Computed values

| formula | space group | system | experiment | functional | result |
|---|---|---|---|---|---|
| MgZnGe2O6 | C2/c | - | - | PBE | CBM effective mass 0.31 m0 |
| vacancy-ordered double perovskite Cs2TiCl6 | - | at 4 GPa | - | PBE | CBM effective mass 2.21 m0 |
| CaPd5 | P6/mmm | +1.6% biaxial strain in the (0001) plane, other dimensions held | - | PBEsol | density of states within about 0.2 eV of the Fermi energy 0.880 states/eV per atom; elastic strain energy 7.890 meV atom⁻¹; average in-plane stress (σxx + σyy)/2 (tensile > 0) 4.312 GPa |
| demicheleite-(Br) (BiSBr) | Pnma | - | volume = 26.00 Å³/atom (diffraction) | SevenNet-l3i5+D3(BJ) (machine-learned potential) | mean atomic volume 26.9 Å³ per atom |
| Hf3TaTi2N6 | C2/m | - | - | optB88-vdW | formation energy from the elements -1.94 eV per atom |
| Na4Fe3ZnF12 | Im-3m | - | - | r2SCAN | net magnetic moment μ 0.60 μB per atom |
| CaVAsO6 | Cm | - | - | r2SCAN | a 10.36 angstrom; b-axis length 3.710 angstrom; cell length c 6.890 angstrom; mass density 3.383 g/cm³; average nearest-neighbor distance 1.765 angstrom; β angle of the conventional unit cell 103.8 ° |
| Ag2CeAs2 | P-3m1 | -1.5% biaxial strain in the (10-10) plane | - | PBE | computed band gap 0.39 eV |
| TaCrN2 | P-3m1 | - | - | PBE | formation energy from the elements -0.66 eV per atom |
| AlB3N2As2 | Pmm2 | on the lattice of AlB3N2P2 | - | rVV10 | computed band gap 0.00 eV |
| GaAl2PAs2 | P3m1 | - | - | PBE | a 4.002 angstrom; cell length c 9.801 angstrom; mass density 3.719 g/cm³; average nearest-neighbor distance 2.429 angstrom; shortest As–neighbor distance in the first coordination shell 2.460 angstrom; distance from As to its farthest first-shell neighbor 2.488 angstrom |
| ordered Cd0.5Mg0.5Te | P3m1 | - | - | PET-OMat-S (machine-learned potential) | lowest ω_opt(Γ) (< 0 if imaginary) 34.21 cm^-1 |
| ZrSnSe4 | P-4m2 | - | - | PBEsol | a 4.578 angstrom; cell length c 6.999 angstrom; mass density 5.952 g/cm³; average nearest-neighbor distance 2.659 angstrom |
| MgCuPCl | P4/mmm | - | - | PBEsol+SOC | density of states within about 0.2 eV of the Fermi energy 0.671 states/eV per atom |
| Li2TaNbO6 | Amm2 | +3% biaxial strain in the (100) plane | - | PET-OMAD-S (machine-learned potential) | mean atomic volume 14.5 Å³ per atom |
| GeBiInTe4 | I-4m2 | - | - | PBEsol | mean atomic volume 32.5 Å³ per atom |
| fcc Ni | - | +0.8% uniaxial strain along [001] | unstrained Ni (Fm-3m): saturation moment per atom = 0.616 μB (extrapolated to 0 K) | SCAN | net magnetic moment μ 0.74 μB per atom |
| Hg2AsI | R3m | - | - | rSCAN | density of states within about 0.2 eV of the Fermi energy 0.058 states/eV per atom |
| AuInO2 | P6_3/mmc | - | - | PBEsol | a 3.313 angstrom; cell length c 12.34 angstrom; mass density 9.732 g/cm³; average nearest-neighbor distance 2.072 angstrom |
| zinc-blende ZrC | F-43m | - | ZrC (Fm-3m): volume = 12.98 Å³/atom (298 K, diffraction) | PBE | mean atomic volume 16.4 Å³ per atom |
| BiAlO3 | P4mm | - | - | PBE+D3(BJ) | total energy with respect to the R3c structure 11.49 meV atom⁻¹ |
| GeSi3O8 | P3 | - | - | r2SCAN+D3(BJ) | computed band gap 5.41 eV |
| CaSnSe2 | R-3m | +1.5% biaxial strain in the (11-20) plane | - | PBE | directionally averaged hole effective mass (harmonic mean) 0.281 m0; elastic strain energy 3.400 meV atom⁻¹; average in-plane stress (σxx + σyy)/2 (tensile > 0) 1.323 GPa |
| Sr2CP2Cl2 | C2/m | -1% biaxial strain in the (001) plane | - | PBE | lowest ω_opt(Γ) (< 0 if imaginary) 48.26 cm^-1 |